First-principles data

Calculations on hexagonal AuGaO2 (P63/mmc, No. 194) with HSE12s yield a calculated smallest direct gap of 2.796 eV.

With LDA (VWN), we obtain for trigonal HgGeS (P3m1, No. 156) (+1.2% biaxial strain in the (0001) plane) a calculated smallest direct gap of 1.310 eV.

Calculations on orthorhombic GeZr2TiO8 (Cmm2, No. 35) with PBEsol yield a volume of 11.3 Å³/atom.

With r²SCAN+rVV10, we obtain for monoclinic InSbSeTe2 (C2/m, No. 12) a formation energy of -0.35 eV/atom.

Calculations on hexagonal Zr2InN (P63/mmc, No. 194) (+1.5% biaxial strain in the (0001) plane) with PET-OMat-S (machine-learned potential) yield an energy relative to the unstrained cell of 5.710 meV/atom and a mean in-plane stress, positive in tension of 3.260 GPa.

With PBEsol, we obtain for rhombohedral Ba3MgC4N8 (R-3m, No. 166) (remark: doubtful: the cell and its end members may not have kept one structure) an energy of mixing from MgCN2 and BaCN2 in the R-3m structure of 71.05 meV/atom.

Calculations on epsilon-InSe (P-6m2) (-3% uniaxial strain along [0001]) with HSE06+D3 yield a volume of 29.4 Å³/atom.

With MACE-MPA-0 (machine-learned potential), we obtain for tetragonal CdAg2TiS4 (I-4, No. 82) a shear modulus (Hill average) of 13.29 GPa, a Young's modulus (Hill average) of 36.39 GPa, an elastic constant C11 of 55.60 GPa, an elastic constant C12 of 40.05 GPa, an elastic constant C13 of 42.37 GPa and an elastic constant C33 of 57.53 GPa.

Calculations on tetragonal Nb3ZrTi2N6 (P4/mmm, No. 123) with PET-OMat-S (machine-learned potential) yield a lowest optical phonon at the zone centre (negative if imaginary) of -53.59 cm⁻¹.

With r²SCAN+rVV10, we obtain for trigonal Cd2Zn2SeTe3 (P3m1, No. 156) a mean electron effective mass of 0.11 m_e.

With PBEsol, we obtain for monoclinic Rb4HCl2Br (P2/m, No. 10) (+1% uniaxial strain along [100], other dimensions held) a lowest optical phonon at the zone centre (negative if imaginary) of 36.27 cm⁻¹.

With r²SCAN+SOC, we obtain for rhombohedral Al7P4Sb3 (R3, No. 146) a formation energy of -0.50 eV/atom.

With PBEsol, we obtain for Ba2SiO4 (I4/mmm) a volume of 13.8 Å³/atom. When Ba2SiO4 (Pnma) is measured, the volume is 15.84 Å³/atom (diffraction).

With r2SCAN, we obtain for YH2S2Cl (P21/m) a static dielectric constant of 6.9.

With r2SCAN, we obtain for Cs2LiAgThO4 (Cm) a volume of 19.1 Å³/atom.

Calculations on β′-MoO3 (-2% biaxial strain in the (001) plane) with r2SCAN (remark: without LO-TO splitting) yield a highest zone-center phonon frequency of 1029 cm-1. Measurements on unstrained MoO3 (α, orthorhombic, Pnma) find a highest zone-centre phonon of 995 cm⁻¹ (powder, Raman-active modes only, Raman scattering).

With PBEsol, we obtain for rhombohedral Cd4Zn3Te7 (R3m, No. 160) an elastic Debye temperature of 181.4 K.

Calculations on TaNb2C2 (C2/m) with HSE12s yield a volume of 12.7 Å³/atom.

Calculations on tetragonal Be2SnSiAs4 (I-4, No. 82) with r²SCAN+rVV10 yield a volume of 20.4 Å³/atom.

Calculations on Cs2TiSe3 (Cmcm) (+2% biaxial strain in the (010) plane) with HSE06 yield a calculated smallest direct gap of 2.029 eV, an energy relative to the unstrained cell of 3.427 meV/atom and a mean in-plane stress, positive in tension of 0.748 GPa.

With r2SCAN, we obtain for hexagonal VIrCo (P63/mmc, No. 194) (-0.75% biaxial strain in the (0001) plane) a lattice constant a of 4.008 Å, a lattice constant c of 5.244 Å, a density of 13.75 g/cm³, a mean distance to the nearest neighbour of 2.417 Å, a shortest distance from V to its first shell of neighbours of 2.314 Å and a longest distance from V to its first shell of neighbours of 2.660 Å.

Calculations on monoclinic Ca2HfZrSbP3 (Pm, No. 6) with PET-MAD-S 1.6 (machine-learned potential) yield a volume of 22.7 Å³/atom.

Calculations on rhombohedral SnGeBi2Te5 (R3m, No. 160) (+2.4% uniaxial strain along [1-100]) with HSE06 yield a calculated band gap of 0.31 eV.

With PBEsol, we obtain for orthorhombic Sn3SiCGe3 (Amm2, No. 38) a volume of 23.5 Å³/atom.

With HSE06, we obtain for orthorhombic Mg2C3 (Pnnm, No. 58) (+6.75% shear strain between [001] and [010]) a calculated band gap of 2.49 eV.

With PBEsol, we obtain for tetragonal GeSi4C5 (I-4m2, No. 119) an elastic Debye temperature of 1019 K.

Calculations on Nb2MoRu9 (P-3m1) with PBEsol+SOC yield a density of states within about 0.4 eV of the Fermi level of 1.073 states/eV per atom.

With PBEsol, we obtain for tetragonal TiCu2Ga (P4/mmm, No. 123) (remark: without LO-TO splitting) a highest zone-center phonon frequency of 280 cm-1.

With vdW-DF3-opt2, we obtain for trigonal SnW4S3Se7 (P3m1, No. 156) a density of states within about 0.4 eV of the Fermi level of 0.455 states/eV per atom.

Calculations on tetragonal Sr2Cr2OS2F2 (I4/mmm, No. 139) (at 12 GPa) with PBEsol yield a density of states within about 0.2 eV of the Fermi level of 0.440 states/eV per atom, a spin polarisation near the Fermi level of 27.15 % and a largest spin moment on one atom of 0.979 μB.

Calculations on triclinic Cs2ScInI4Br2 (P-1, No. 2) with SevenNet-l3i5 (machine-learned potential) yield a volume of 45.1 Å³/atom.

With r2SCAN, we obtain for cubic BaSrZnAg (F-43m, No. 216) an electron-phonon coupling constant λ of 0.620 and an electrons' mean free path at 300 K of 3.994 nm.